Computed values

SnO2 (space group Ibam) / r2SCAN / softest optical mode frequency at q = 0 (negative if unstable) -91.79 1/cm / direction-averaged optical dielectric constant 3.413 / direction-averaged n(0) 1.847; vs lab value: SnO2 (P42/mnm): refractive index = 1.997 (at 589 nm); SnO2 (rutile, P42/mnm): electronic permittivity = 3.9
BeO (space group P42/mnm), -2% uniaxial strain along [110] / LDA / average volume per atom 6.9 Å³ per atom; vs lab value: unstrained BeO (P42/mnm): volume = 6.97 Å³/atom (diffraction)
BeZn3S4 (space group Amm2) / PBEsol / conduction-band effective mass 0.22 m₀
LaRu2SiAs (space group I4mm), at 6 GPa / PBEsol+DMFT / long-time d-shell moment in the paramagnet (maximum over sites) 0.000 μ_B / maximum equal-time d-shell moment 1.443 μ_B / quasiparticle mass enhancement 1.077
In4GaP2As3 (space group R3m) / r2SCAN / conduction-band effective mass 0.03 m₀
PdSi2 (space group Pnnm) / PBEsol / formation energy from the elements -0.32 eV/atom
MgTa2O6 (space group Amm2) / PBEsol / formation energy from the elements -2.71 eV/atom
BaCaGa4O8 (space group Imm2), at 10 GPa / r2SCAN / ε_s 9.5